First-principles data

[DFT (r2SCAN)] Y2VRh3 (R-3m): volume per atom = 17.7 Å^3/atom
[DFT (PBEsol)] Ba2C2Cl (C2/c): volume per atom = 25.3 Å^3/atom
[MACE-MPA-0 (machine-learned potential)] TaNbWMo (P4mm): volume per atom = 17.0 Å^3/atom
[PET-MAD-S 1.6 (machine-learned potential)] Ta2Mo4BC3 (Amm2): volume per atom = 11.4 Å^3/atom
[SevenNet-0 (machine-learned potential)] RuIr (P-6m2): volume per atom = 14.3 Å^3/atom
[CHGNet 0.3.0 (machine-learned potential)] WAlO4 (I41/a): volume per atom = 10.7 Å^3/atom; vs observed: WAlO4 (C2/m): volume 9.78 Å³/atom (diffraction)
[rVV10] Ta2WS5Se (Cm): volume per atom = 19.9 Å^3/atom
[DFT (r2SCAN)] La3Sb (Pm-3m): volume per atom = 31.3 Å^3/atom
[DFT (r2SCAN)] Sr2NH (R-3m): volume per atom = 19.8 Å^3/atom
[DFT (PBEsol)] La7NdRh2Ag6 (Fmm2): volume per atom = 26.1 Å^3/atom
[DFT (r2SCAN)] CaPtPdGa5 (Imm2): volume per atom = 18.1 Å^3/atom
[BLYP] TaAlF5 (C2/m): volume per atom = 13.2 Å^3/atom